Computed values

- intermetallic RhPt2Zn [No. 139], (100) slab, thickness t = 3.8 Å: r²SCAN DOS near EF (about ±0.2 eV) 0.987 states/eV per atom, degree of spin polarisation around EF -24.23 %, largest single-site spin moment (m_max) 0.475 μB
- intermetallic Zr3MoRh2 [No. 164]: HSE06 DOS near EF (about ±0.4 eV) 0.397 states/eV per atom
- Al7As5Sb2 [R3m], neutral Al vacancy (site 6 of 7), 42-atom cell, from the pure elements: r²SCAN formation energy E_f 2.00 eV
- intermetallic NbWMo4 [No. 35], (010) slab, thickness t = 11.2 Å: HSE06 (remark: doubtful: it includes the strain energy of another functional's geometry) surface energy 3.22 J/m²
- BaSrRhO3 (barium strontium rhodium oxide) [No. 12], (100) slab, thickness t = 13.0 Å: r²SCAN DOS near EF (about ±0.2 eV) 0.360 states/eV per atom
- intermetallic VFePt2 [No. 59], (100) slab, thickness t = 4.3 Å: PBEsol (remark: doubtful) DOS near EF (about ±0.2 eV) 1.022 states/eV per atom, degree of spin polarisation around EF -27.19 %, largest single-site spin moment (m_max) 2.825 μB
- NiSeSi [No. 29], (010) slab, thickness t = 11.4 Å: PBEsol IP 5.05 eV
- AsIn4N2P [No. 156], Ge atom occupying a P lattice site, site fraction 1/4: PBEsol DOS near EF (about ±0.4 eV) 0.163 states/eV per atom
- laurionite-type HIOSr, (010) slab, thickness t = 6.3 Å: MACE-MPA-0 (machine-learned potential) surface energy 0.48 J/m²
- AsBa2BiCd [No. 36], (100) slab, thickness t = 7.1 Å: PBEsol+D3(BJ) IP 3.41 eV
- K2NaBi [P63/mmc], (10-10) surface, 4.9 Å film: HISS electron affinity χ 1.49 eV
- intermetallic Nb2RuAl3 [No. 194]: HSE06 V/N 15.3 Å³/atom
- HfSnS4 (hafnium tin sulfide) [No. 15], atomically thin sheet, 2 ML: HSE06+D3 electron affinity χ 5.45 eV
- Sc3S2 [R-3c], (0001) surface, 11.7 Å film: r²SCAN+D3(BJ) DOS near EF (about ±0.2 eV) 0.901 states/eV per atom
- intermetallic InSnBi [No. 216]: PBEsol V/N 32.4 Å³/atom
- LiCu3MnSe4 (lithium copper manganese selenide) [No. 215], Bi atom occupying a Mn lattice site, site fraction 1/4: LDA DOS near EF (about ±0.4 eV) 0.439 states/eV per atom, degree of spin polarisation around EF 67.97 %, net spin magnetic moment per cell 8.208 μB, largest single-site spin moment (m_max) 3.066 μB
- intermetallic Ba3CuIn [No. 12], (110) slab, thickness t = 8.4 Å: r²SCAN WF 2.08 eV
- intermetallic TiNb2Mo5 [No. 139]: r²SCAN+rVV10 DOS near EF (about ±0.4 eV) 0.792 states/eV per atom
- L10 HgPt, (110) slab, thickness t = 16.8 Å: PBEsol WF 4.83 eV
- CoGa2S4 [I-4], In substituting for Co, 20% In: PBEsol+SOC net spin magnetic moment per cell 10.99 μB, largest single-site spin moment (m_max) 2.113 μB
- Cu2CoSnSe4 [I-42m], Pb substituting for Cu, 1 in 8: HSE06 (remark: doubtful) net spin magnetic moment per cell 0.000 μB, largest single-site spin moment (m_max) 2.495 μB
- wurtzite BeO: r²SCAN V/N 6.9 Å³/atom; vs experiment: volume = 6.90 Å³/atom (diffraction)
- NaCl-type PPu: r²SCAN V/N 23.2 Å³/atom; vs experiment: volume = 22.71 Å³/atom (diffraction)
- CoAuIn [P3m1], (11-20) surface, 8.9 Å film: v2-sregTM net magnetic moment μ 0.53 μB per atom